When a Tl-on-Pb substitution (Tl_Pb) (next to 4 S and 2 Se) in Pb3SnS2Se2 (No. 2) (substituted fraction x = 1/12) is calculated with DFT (r2SCAN), the calculated largest energy gap near the Fermi level is 0.352 eV and the calculated HOMO-LUMO gap is 0.000 eV.

We ran hybrid DFT (HSE06) on Pb substituting for Sr in SrAg2S2 (P-3m1) (1 in 9) and found that its calculated largest energy gap near the Fermi level is 2.072 eV and its calculated HOMO-LUMO gap is 2.072 eV.

We ran mBJ on GeSi2 (No. 6) and found that its calculated largest energy gap near the Fermi level is 1.066 eV and its calculated HOMO-LUMO gap is 1.066 eV.

When a neutral In-on-Ga antisite (site 4 of 4) in InGa7P8 (Amm2) (32-atom cell) is calculated with hybrid DFT (HSE06), the calculated largest energy gap near the Fermi level is 2.115 eV and the calculated HOMO-LUMO gap is 2.115 eV.

We ran DFT (r2SCAN) on a Ge-on-vanadium substitution (Ge_V) in scheelite-type YVO4 (substituted fraction x = 1/4) and found that its calculated largest energy gap near the Fermi level is 2.988 eV and its calculated HOMO-LUMO gap is 0.000 eV. Measurements on YVO4 (I41/amd) find an optical gap of 3.78 eV (at an unstated temperature, by optical absorption, on a single crystal).

When Ti substituting for Bi in GeBi2Te4 (R-3m) (1 in 8) is calculated with revPBE0 (remark: doubtful), the calculated largest energy gap near the Fermi level is 1.459 eV. When undoped GeBi2Te4 (R-3m) is measured, the band gap is 0.2 eV.

When a P-on-Ge substitution (P_Ge) in ZnGeO3 ilmenite (substituted fraction x = 1/8) is calculated with DFT (LDA), the calculated largest energy gap near the Fermi level is 2.230 eV and the calculated HOMO-LUMO gap is 0.000 eV.

We ran HSE06+D3(BJ) on a P-on-Se substitution (P_Se) in ordered W0.5Mo0.5S1.5Se0.5 (No. 164) (substituted fraction x = 1/6) (remark: doubtful) and found that its calculated largest energy gap near the Fermi level is 1.123 eV, its total magnetic moment per cell is 0.499 μ_B and its maximum site-projected spin moment is 0.153 μ_B.

We ran r²SCAN50 on a Bi-on-Sb substitution (Bi_Sb) (next to 1 Al and 3 In) in ordered In0.5Al0.5P0.5Sb0.5 (No. 156) (substituted fraction x = 1/18) and found that its calculated largest energy gap near the Fermi level is 2.733 eV and its calculated HOMO-LUMO gap is 2.733 eV.

We ran DFT (r2SCAN) on a Te-on-Cl substitution (Te_Cl) in Cs2TlTiCl6 (No. 148) (substituted fraction x = 1/18) (remark: doubtful) and found that its calculated largest energy gap near the Fermi level is 1.025 eV and its calculated HOMO-LUMO gap is 0.374 eV.

When WSSe (P-6m2) is calculated with HSE06+D3(BJ), the calculated largest energy gap near the Fermi level is 1.233 eV and the calculated HOMO-LUMO gap is 1.233 eV. Measurements on WSSe (P3m1) find an optical gap of 1.84 eV (film, 1 layer, photoluminescence band centre).

We ran hybrid DFT (HSE06) on an As-on-P substitution (As_P) in SrGeP2O8 (No. 15) (substituted fraction x = 1/8) and found that its calculated largest energy gap near the Fermi level is 6.210 eV and its calculated HOMO-LUMO gap is 6.210 eV.

When CsCd4P3 (No. 123) is calculated with hybrid DFT (HSE06), the calculated largest energy gap near the Fermi level is 1.184 eV and the calculated HOMO-LUMO gap is 1.184 eV.

When a neutral O-site vacancy (V_O) (2-fold site) in hexagonal KLiSO4 (supercell of 42 atoms) is calculated with DFT (r2SCAN), the calculated largest energy gap near the Fermi level is 5.007 eV and the calculated HOMO-LUMO gap is 5.007 eV.

When ordered Li2S0.5Se0.5 (No. 123) is calculated with hybrid DFT (HSE06), the calculated largest energy gap near the Fermi level is 3.898 eV and the calculated HOMO-LUMO gap is 3.898 eV.

We ran hybrid DFT (HSE06) on a N-on-O substitution (N_O) (3-fold site) in ordered Ba0.5Sr0.5SeO4 (No. 148) (substituted fraction x = 1/32) and found that its calculated largest energy gap near the Fermi level is 3.038 eV, its calculated HOMO-LUMO gap is 3.038 eV, its total magnetic moment per cell is 1 μ_B and its maximum site-projected spin moment is 0.639 μ_B.

When a Ge-on-Al substitution (Ge_Al) in langasite-type Ca3Al3Si2TaO14 (substituted fraction x = 1/9) is calculated with hybrid DFT (HSE06), the calculated largest energy gap near the Fermi level is 3.877 eV, the calculated HOMO-LUMO gap is 1.575 eV, the total magnetic moment per cell is 1 μ_B and the maximum site-projected spin moment is 0.201 μ_B.

When a Ta-on-Ga substitution (Ta_Ga) in InGaZnO4 (No. 160) (substituted fraction x = 1/4) is calculated with DFT (LDA), the calculated largest energy gap near the Fermi level is 1.248 eV and the calculated HOMO-LUMO gap is 0.000 eV. Experiment gives undoped InGaZnO4 (R-3m) a band gap of 3.27 eV (powder, optical gap).

When Si substituting for Al (site 2 of 2) in In2AlP3 (Pm) (1 in 4) is calculated with hybrid DFT (HSE06), the calculated largest energy gap near the Fermi level is 1.282 eV and the calculated HOMO-LUMO gap is 0.000 eV.

We ran hybrid DFT (HSE06) on a Co-on-Cu substitution (Co_Cu) in ordered CuAlS1.5Se0.5 (No. 5) (substituted fraction x = 1/8) and found that its calculated largest energy gap near the Fermi level is 1.986 eV, its calculated HOMO-LUMO gap is 1.986 eV, its total magnetic moment per cell is 2 μ_B and its maximum site-projected spin moment is 1.862 μ_B.

We ran hybrid DFT (HSE06) on a Sn-on-B substitution (Sn_B) (site 1 of 2) in Ga3B4P7 (No. 119) (12.5% Sn doping) and found that its calculated largest energy gap near the Fermi level is 0.708 eV and its calculated HOMO-LUMO gap is 0.000 eV.

We ran DD-RSH-CAM on a P-on-O substitution (P_O) (site 2 of 8) in ivsite (Na3HS2O8) (substituted fraction x = 1/32) and found that its calculated largest energy gap near the Fermi level is 6.088 eV, its calculated HOMO-LUMO gap is 6.088 eV, its total magnetic moment per cell is 1 μ_B and its maximum site-projected spin moment is 0.422 μ_B.

When a S-on-Br substitution (S_Br) (next to 2 Ge and 1 Mn) in Mn2GeBr6 (No. 12) (substituted fraction x = 1/24) is calculated with r²SCAN+rVV10, the calculated largest energy gap near the Fermi level is 1.936 eV and the calculated HOMO-LUMO gap is 0.402 eV.

We ran RS-DDH on hexagonal La2O3 (No. 164) and found that its calculated largest energy gap near the Fermi level is 5.838 eV and its calculated HOMO-LUMO gap is 5.838 eV. In the lab, La2O3 (P-3m1) shows a band gap of 5.34 eV (optical spectra).

We ran PBEsol+D3(BJ) on Sr3Sn2O7 (No. 63) and found that its calculated largest energy gap near the Fermi level is 2.276 eV and its calculated HOMO-LUMO gap is 2.276 eV.

When a neutral Ta antisite on the Li site (Ta_Li) in Na2LiTaS4 (No. 111) (supercell of 32 atoms) is calculated with hybrid DFT (HSE06), the calculated largest energy gap near the Fermi level is 1.903 eV and the calculated HOMO-LUMO gap is 1.725 eV.

We ran DSH on a neutral K-site vacancy (V_K) in K2SrCr2O8 (No. 166) (supercell of 26 atoms) (remark: doubtful) and found that its calculated largest energy gap near the Fermi level is 2.404 eV, its calculated HOMO-LUMO gap is 2.404 eV, its total magnetic moment per cell is 1 μ_B and its maximum site-projected spin moment is 1.060 μ_B.

We ran DFT (r2SCAN) on a Se-on-As substitution (Se_As) (next to 2 Ga and 2 In) in ordered In0.25Ga0.75P0.25As0.75 (No. 1) (substituted fraction x = 1/12) and found that its calculated largest energy gap near the Fermi level is 0.712 eV and its calculated HOMO-LUMO gap is 0.000 eV.

We ran DD-r²SCANH on a neutral interstitial H atom (H_i) in CsRbAuP (No. 11) (supercell of 32 atoms) and found that its calculated largest energy gap near the Fermi level is 1.013 eV and its maximum site-projected spin moment is 0.038 μ_B.

When a neutral interstitial H atom (H_i) in NaLi2AcP2 (No. 164) (supercell of 54 atoms) is calculated with hybrid DFT (HSE06) (remark: doubtful: the moment doesn't fit the electron count, so bands are partly filled on this k-mesh), the calculated largest energy gap near the Fermi level is 1.293 eV, the calculated HOMO-LUMO gap is 0.000 eV, the total magnetic moment per cell is 0.765 μ_B and the maximum site-projected spin moment is 0.151 μ_B.

When ZnAl6SnN8 (No. 111) is calculated with GW (G0W0 from HSE06), the calculated largest energy gap near the Fermi level is 3.917 eV and the calculated HOMO-LUMO gap is 3.917 eV.

We ran M11 on a S-on-Se substitution (S_Se) (5-fold site) in KZrSe2F (No. 11) (substituted fraction x = 1/16) and found that its calculated largest energy gap near the Fermi level is 6.797 eV and its calculated HOMO-LUMO gap is 6.797 eV.